crystal & space group & system & theory & remark & result & expt. \\
\hline
tetragonal BaCoS2 & P4/nmm & - & r2SCAN & - & length of lattice vector a 4.477 angstrom; length of lattice vector c 8.975 angstrom; ρ_calc 4.808 g/cc; mean NN distance 2.526 angstrom & a = 4.568, c = 8.942 Å (diffraction) \\
Mo3PtS7Te & Pm & - & r²SCAN+D3(BJ) & - & length of lattice vector a 5.650 angstrom; unit-cell parameter b 3.316 angstrom; length of lattice vector c 12.75 angstrom; ρ_calc 5.838 g/cc; mean NN distance 2.402 angstrom; angle β between the conventional lattice vectors a and c 95.89 deg & - \\
manganese titanium antimonide (MnTiSb2) & P-3m1 & parallel spins & PBEsol & - & length of lattice vector a 3.915 angstrom; length of lattice vector c 6.034 angstrom; ρ_calc 7.180 g/cc; mean NN distance 2.689 angstrom & - \\
C6H10N2O4 & Ibam & under 3 GPa & r²SCAN+D3(BJ) & - & length of lattice vector a 8.134 angstrom; unit-cell parameter b 12.06 angstrom; length of lattice vector c 6.414 angstrom; ρ_calc 1.839 g/cc; mean NN distance 1.124 angstrom; shortest H–neighbor distance in the first coordination shell 1.031 angstrom & C6H10N2O4 (Ibam): a = 8.251, b = 12.409, c = 7.026 Å (single crystal, 293 K, single-crystal X-ray diffraction, on the paper's own axes) \\
iron gallium germanide (Fe6GaGe) & P4/mmm & - & r2SCAN & - & length of lattice vector a 3.653 angstrom; length of lattice vector c 7.283 angstrom; ρ_calc 8.157 g/cc; mean NN distance 2.579 angstrom & - \\
ZrTiGeSi3 & C2 & - & r2SCAN & - & length of lattice vector a 5.004 angstrom; unit-cell parameter b 8.582 angstrom; length of lattice vector c 5.063 angstrom; ρ_calc 5.191 g/cc; mean NN distance 2.616 angstrom; angle β between the conventional lattice vectors a and c 119.4 deg & - \\
C5H7N11O6 & P-1 & at 2 GPa & rVV10 & - & length of lattice vector a 6.426 angstrom; unit-cell parameter b 7.064 angstrom; length of lattice vector c 11.80 angstrom; ρ_calc 2.017 g/cc; mean NN distance 1.186 angstrom; shortest H–neighbor distance in the first coordination shell 1.024 angstrom & C5H7N11O6 (P-1): a = 6.843, b = 7.191, c = 12.012 Å (single crystal, 150 K, single-crystal X-ray diffraction, on the paper's own axes) \\
yttrium scandium aluminum nitride (Y2ScAlN4) & I-4m2 & - & r2SCAN & - & length of lattice vector a 4.710 angstrom; length of lattice vector c 9.014 angstrom; ρ_calc 5.078 g/cc; mean NN distance 2.169 angstrom & - \\
hafnium molybdenum zirconium nitride (HfMoZr4N6) & Pm & uniaxial strain ∥ [001]: +1.2% & r2SCAN & - & length of lattice vector a 5.532 angstrom; unit-cell parameter b 3.205 angstrom; length of lattice vector c 7.926 angstrom; ρ_calc 8.548 g/cc; mean NN distance 2.237 angstrom; shortest Zr–neighbor distance in the first coordination shell 2.239 angstrom & - \\
chromium oxide (CrO) & P4_2/mmc & -1.6% (001) biaxial strain & PBEsol & - & length of lattice vector a 2.779 angstrom; length of lattice vector c 5.504 angstrom; ρ_calc 5.312 g/cc; mean NN distance 1.956 angstrom; shortest O–neighbor distance in the first coordination shell 1.956 angstrom; longest O–neighbour distance in the first coordination sphere 1.956 angstrom & - \\
hafnium titanium molybdenum nitride (HfTiMo2N2) & Pm & - & r2SCAN & - & length of lattice vector a 4.784 angstrom; unit-cell parameter b 3.004 angstrom; length of lattice vector c 5.317 angstrom; ρ_calc 9.698 g/cc; mean NN distance 2.114 angstrom; angle β between the conventional lattice vectors a and c 91.15 deg & - \\
C28H15N5 & P-1 & - & rVV10 & doubtful & length of lattice vector a 6.700 angstrom & - \\
lithium titanium fluoride (Li2TiF6) & P4_2/mnm & under 9 GPa & PBEsol & - & length of lattice vector a 4.457 angstrom; length of lattice vector c 8.546 angstrom; ρ_calc 3.438 g/cc; mean NN distance 1.866 angstrom; shortest F–neighbor distance in the first coordination shell 1.854 angstrom; longest F–neighbour distance in the first coordination sphere 1.961 angstrom & Li2TiF6 (trirutile, P42/mnm) at ambient pressure: a = 4.63 Å \\
C5H13O3P & P21/c & at 1 GPa & r²SCAN+D3(BJ) & - & length of lattice vector a 6.710 angstrom; unit-cell parameter b 10.12 angstrom; length of lattice vector c 11.19 angstrom; ρ_calc 1.400 g/cc; mean NN distance 1.135 angstrom; shortest H–neighbor distance in the first coordination shell 1.015 angstrom & C5H13O3P (P21/c): a = 6.862 Å (single crystal, 100 K, single-crystal diffraction, on the paper's own axes) \\
Sr-Mg-La compound Sr4Mg5La & P4/mmm & - & r2SCAN & - & length of lattice vector a 4.123 angstrom; length of lattice vector c 21.01 angstrom; ρ_calc 2.840 g/cc; mean NN distance 3.571 angstrom & - \\
TiZnIn2 & P4/mmm & - & PBEsol & - & length of lattice vector a 4.209 angstrom; length of lattice vector c 4.093 angstrom; ρ_calc 7.853 g/cc; mean NN distance 2.935 angstrom & - \\